Simulation summary

| formula | symmetry | case | theory | remark | result | measured |
|---|---|---|---|---|---|---|
| Pd2PtCo3O6 | C2/m | under 5 GPa pressure | PW91 | - | density of states N(E) averaged over approximately EF ± 0.4 eV 0.340 states/eV per atom | - |
| orthorhombic TiNiSi | Pnma | +1.5% biaxial strain parallel to (100) | LDA | - | density of states N(E) averaged over approximately EF ± 0.4 eV 0.598 states/eV per atom | - |
| TiVO4 | P21/c | uniaxial [100] strain of -2.4%, laterally clamped | PBE | - | density of states N(E) averaged over approximately EF ± 0.4 eV 0.416 states/eV per atom; spin polarisation of the electronic states near the Fermi level 88.37 %; maximum spin magnetic moment on a single atom 0.930 μ_B; E(ε) − E(0) 6.688 meV/atom; uniaxial stress (tension positive) -8.237 GPa | - |
| WMoGeSi3 | Pm | +2% biaxial strain parallel to (001), zero out-of-plane strain | optB88-vdW | - | density of states N(E) averaged over approximately EF ± 0.4 eV 0.158 states/eV per atom | - |
| Zr4Al3C6 | P63/mmc | uniaxially strained by -3% along [0001] | AM05 | - | density of states N(E) averaged over approximately EF ± 0.4 eV 0.095 states/eV per atom | - |
| WSiC2 | P3m1 | at 16 GPa | r2SCAN | - | density of states N(E) averaged over approximately EF ± 0.4 eV 0.302 states/eV per atom | - |
| HfNbTi2O8 | Cmmm | - | PBEsol | - | density of states N(E) averaged over approximately EF ± 0.4 eV 0.474 states/eV per atom; spin polarisation of the electronic states near the Fermi level 25.64 %; maximum spin magnetic moment on a single atom 0.180 μ_B | - |
| ZrTi2N3 | C2/m | ordered C2/m structure | LDA | - | density of states N(E) averaged over approximately EF ± 0.4 eV 0.422 states/eV per atom | - |
| TiCo6Ge3Si3 | P3m1 | - | RPBE | - | density of states N(E) averaged over approximately EF ± 0.4 eV 0.765 states/eV per atom; spin polarisation of the electronic states near the Fermi level -1.03 %; maximum spin magnetic moment on a single atom 0.287 μ_B | - |
| NaCr2O4 | Imma | - | MS2 | not the ground state; doubtful: the average over energy may be far from the value at the Fermi level itself, and can even change the other way | density of states N(E) averaged over approximately EF ± 0.4 eV 0.524 states/eV per atom | - |
| WMoN2 | P3m1 | -0.75% biaxial strain parallel to (0001) | LDA | - | density of states N(E) averaged over approximately EF ± 0.4 eV 0.387 states/eV per atom; avg. in-plane stress (+ = tension) -5.311 GPa | - |
| Zr3W3Al2C4 | P3m1 | - | optB86b-vdW | - | density of states N(E) averaged over approximately EF ± 0.4 eV 0.431 states/eV per atom | - |
| Nb3WO8 | Cmmm | -0.75% biaxial strain in the (100) plane | PBEsol | - | density of states N(E) averaged over approximately EF ± 0.4 eV 0.451 states/eV per atom; E(ε) − E(0) 2.837 meV/atom; avg. in-plane stress (+ = tension) -4.885 GPa | - |
| NaYIr5Ag5 | Cmm2 | at 9 GPa | PBEsol | - | density of states N(E) averaged over approximately EF ± 0.4 eV 0.613 states/eV per atom | - |
| WReSeTe3 | Pm | - | RPBE | - | density of states N(E) averaged over approximately EF ± 0.4 eV 0.365 states/eV per atom | - |
| AlB2As3 | P-6m2 | under 2 GPa pressure | optB88-vdW | - | density of states N(E) averaged over approximately EF ± 0.4 eV 0.263 states/eV per atom | - |
| HfVO4 | Pc | -3% biaxial strain parallel to (001), zero out-of-plane strain | PBEsol | - | density of states N(E) averaged over approximately EF ± 0.4 eV 0.339 states/eV per atom; spin polarisation of the electronic states near the Fermi level 92.80 %; maximum spin magnetic moment on a single atom 0.966 μ_B; E(ε) − E(0) 31.70 meV/atom; avg. in-plane stress (+ = tension) -16.71 GPa | - |
| Ba2FeMoO6 | P4/mmm | P4/mmm order with 67% unlike pairs | PBEsol | - | density of states N(E) averaged over approximately EF ± 0.4 eV 0.315 states/eV per atom; spin polarisation of the electronic states near the Fermi level -38.07 %; maximum spin magnetic moment on a single atom 3.477 μ_B; configurational energy (Fm-3m ordering taken as zero) 37.39 meV/atom | Ba2FeMoO6 (Fm-3m): ordered moment 4.1 μB (for Fe, give or take 0.1, at 10 K, by neutron diffraction, on a powder) |
| Pt2SSe3 | Pm | ordered, space group Pm, 33% unlike pairs | rev-vdW-DF2 | - | density of states N(E) averaged over approximately EF ± 0.4 eV 0.284 states/eV per atom; configurational energy (P2/m ordering taken as zero) 1.907 meV/atom | - |
| ZrTiCu2 | P4mm | - | PBEsol | - | density of states N(E) averaged over approximately EF ± 0.4 eV 1.116 states/eV per atom; spin polarisation of the electronic states near the Fermi level -0.13 %; maximum spin magnetic moment on a single atom 0.585 μ_B | - |
| Ag5Pb2O6 | P-31m | -1.5% biaxial strain parallel to (11-20), zero out-of-plane strain | WC | - | density of states N(E) averaged over approximately EF ± 0.4 eV 0.114 states/eV per atom | - |
| RbAgF3 | Pm-3m | started as Pm-3m | r2SCAN | - | density of states N(E) averaged over approximately EF ± 0.4 eV 0.279 states/eV per atom; G_Hill 21.59 GPa; Young's modulus (Voigt–Reuss–Hill average) 58.64 GPa; elastic modulus C11 109.9 GPa; elastic modulus C12 48.24 GPa; elastic modulus C44 16.97 GPa | - |
| Pt3Au2CuSn6 | P-3m1 | - | RPBE | - | density of states N(E) averaged over approximately EF ± 0.4 eV 0.430 states/eV per atom | - |
| CuO | Cmce | - | LDA | - | density of states N(E) averaged over approximately EF ± 0.4 eV 0.765 states/eV per atom | - |
| PtCu3Al8 | C222 | -3% biaxial strain parallel to (100) | RPBE | - | density of states N(E) averaged over approximately EF ± 0.4 eV 0.389 states/eV per atom | - |
| PtNi6 | C2/m | without spin polarization | WC | doubtful | density of states N(E) averaged over approximately EF ± 0.4 eV 1.960 states/eV per atom | - |
| Ta5WC6 | C2/m | - | PBEsol | - | density of states N(E) averaged over approximately EF ± 0.4 eV 0.341 states/eV per atom | - |
| NbSeTe | P-3m1 | - | PBE+D3(BJ) | doubtful | density of states N(E) averaged over approximately EF ± 0.4 eV 0.770 states/eV per atom | - |
| BaLaCuBO5 | P4bm | +4.5% shear, axes [001] and [100] | r2SCAN | - | density of states N(E) averaged over approximately EF ± 0.4 eV 0.098 states/eV per atom; E(ε) − E(0) 3.736 meV/atom; shear stress component 2.032 GPa | - |
| MoSiC2 | P3m1 | ordered, space group P3m1, 38% unlike pairs | revPBE | - | density of states N(E) averaged over approximately EF ± 0.4 eV 0.433 states/eV per atom | - |
| Rh5PtB6 | R32 | +1% biaxial strain parallel to (0001), zero out-of-plane strain | PBE | - | density of states N(E) averaged over approximately EF ± 0.4 eV 0.245 states/eV per atom | - |
| HfTi3Nb2N6 | P3m1 | at 6 GPa | WC | - | density of states N(E) averaged over approximately EF ± 0.4 eV 0.405 states/eV per atom | - |